Simulation summary

crystal  symmetry  system  method  result  experimental value
hexagonal YCuAl  No. 189  -  DFT (r2SCAN)  lattice constant a 7.156 Å; lattice constant c 3.858 Å; density 5.225 g/cm³; mean distance to the nearest neighbour 2.725 Å  a = 7.046, c = 4.038 Å (hexagonal ZrNiAl type, 300 K, powder XRD)
monoclinic Ba2CaAl2As4  No. 12  -  DFT (r2SCAN)  lattice constant a 16.03 Å; lattice constant b 4.146 Å; lattice constant c 7.812 Å; density 4.545 g/cm³; mean distance to the nearest neighbour 2.700 Å; β of the conventional cell 109.8 °  -
trigonal Cs2BiF6  No. 164  -  DFT (r2SCAN)  lattice constant a 6.505 Å; lattice constant c 5.019 Å; density 5.317 g/cm³; mean distance to the nearest neighbour 2.350 Å; mean distance from Cs to its 12 nearest neighbours 3.224 Å  -
SrNb2O6  C2/m  -  hybrid DFT (HSE06)  lattice constant a 9.990 Å; lattice constant b 3.857 Å; lattice constant c 7.551 Å; density 4.641 g/cm³; mean distance to the nearest neighbour 1.929 Å; β of the conventional cell 114.7 °  SrNb2O6 (monoclinic, P21/c): density = 5.11 g/cm³ (298 K)
Zr3C2  P-3m1  -1.5% biaxial strain in the (11-20) plane  DFT (r2SCAN)  lattice constant a 3.318 Å; lattice constant c 7.979 Å; density 6.425 g/cm³; mean distance to the nearest neighbour 2.265 Å; shortest distance from C to its first shell of neighbours 2.240 Å; longest distance from C to its first shell of neighbours 2.387 Å  -
MnP-type platinum monogermanide  -  +0.75% biaxial strain parallel to (100)  DFT (r2SCAN)  lattice constant a 5.731 Å; lattice constant b 3.745 Å; lattice constant c 6.160 Å; density 13.45 g/cm³; mean distance to the nearest neighbour 2.481 Å; shortest distance from Ge to its first shell of neighbours 2.481 Å  PtGe (Pnma): a = 5.719, b = 3.697, c = 6.084 Å (diffraction, on the paper's own axes)
rhombohedral MgSnTe2  No. 166  at 2 GPa  DFT (r2SCAN)  lattice constant a 4.305 Å; lattice constant c 42.39 Å; density 5.833 g/cm³; mean distance to the nearest neighbour 3.022 Å  -
tetragonal CdZn3Se4  No. 115  -1.5% biaxial strain parallel to (110)  hybrid DFT (HSE06)  lattice constant a 4.103 Å; lattice constant c 11.52 Å; density 5.351 g/cm³; mean distance to the nearest neighbour 2.488 Å; shortest distance from Se to its first shell of neighbours 2.466 Å; longest distance from Se to its first shell of neighbours 2.624 Å  -
LuCuSi  P63mc  -  DFT (r2SCAN)  lattice constant a 4.110 Å; lattice constant c 7.013 Å; density 8.629 g/cm³; mean distance to the nearest neighbour 2.543 Å; shortest distance from Si to its first shell of neighbours 2.401 Å; longest distance from Si to its first shell of neighbours 2.401 Å  -
cubic Co2FeSi  No. 225  -  DFT (r2SCAN)  lattice constant a 5.600 Å; density 7.632 g/cm³; mean distance to the nearest neighbour 2.425 Å; shortest distance from Si to its first shell of neighbours 2.425 Å; longest distance from Si to its first shell of neighbours 2.425 Å  a = 5.64 Å (Heusler)
trigonal CaBeSbH  No. 156  -  DFT (r2SCAN)  lattice constant a 4.126 Å; lattice constant c 4.726 Å; density 4.096 g/cm³; mean distance to the nearest neighbour 1.947 Å  -
monoclinic Pb2SnZnS4  No. 6  -  DFT (r2SCAN)  lattice constant a 7.034 Å; lattice constant b 3.825 Å; lattice constant c 8.803 Å; density 5.349 g/cm³; mean distance to the nearest neighbour 2.502 Å; β of the conventional cell 107.7 °  -
ZrTa2Rh9  P-3m1  -2% uniaxial strain along [11-20]  DFT (r2SCAN)  lattice constant a 5.492 Å; lattice constant c 6.755 Å; density 13.16 g/cm³; mean distance to the nearest neighbour 2.684 Å; shortest distance from Ta to its first shell of neighbours 2.693 Å; longest distance from Ta to its first shell of neighbours 2.747 Å  -
hexagonal RbScO2  No. 194  -1% [1-100] uniaxial strain  DFT (r2SCAN)  lattice constant a 3.228 Å; lattice constant c 12.80 Å; density 4.639 g/cm³; mean distance to the nearest neighbour 2.317 Å; shortest distance from O to its first shell of neighbours 2.148 Å; longest distance from O to its first shell of neighbours 2.163 Å  unstrained RbScO2 (β, P63/mmc): a = 3.25, c = 12.79 Å (X-ray diffraction)
trigonal SrYPt2Ga2  No. 164  -  DFT (r2SCAN)  lattice constant a 4.400 Å; lattice constant c 7.877 Å; density 8.878 g/cm³; mean distance to the nearest neighbour 2.761 Å  -
monoclinic Ba2N2F  No. 15  -  DFT (r2SCAN)  lattice constant a 13.91 Å; lattice constant b 4.180 Å; lattice constant c 7.036 Å; density 5.391 g/cm³; mean distance to the nearest neighbour 2.085 Å; β of the conventional cell 104.3 °  -